Calculated properties

When chalcopyrite AgAlS2 (space group I-42d) is calculated with PET-OMat-S (machine-learned potential), the lowest optical phonon at the zone centre (negative if imaginary) is 35.30 cm⁻¹. When scandium monogermanide (space group P2_1/m, No. 11) is calculated with r2SCAN, the density of states within about 0.4 eV of the Fermi level is 0.476 states/eV per atom and the highest zone-centre vibration of the computed cell is 265.8 cm⁻¹. We ran PET-OMAD-S (machine-learned potential) on primitive-mixed CuAu CZTS ((001) in-plane biaxial strain of -1.2%) and found that its volume is 19 Å³/atom. In the lab, unstrained Cu2ZnSnS4 (I-4) shows a volume of 20.02 Å³/atom (293 K, diffraction). When CaF4Pb (space group P4/mmm, No. 123) is calculated with PBEsol0, the calculated band gap is 6.4 eV.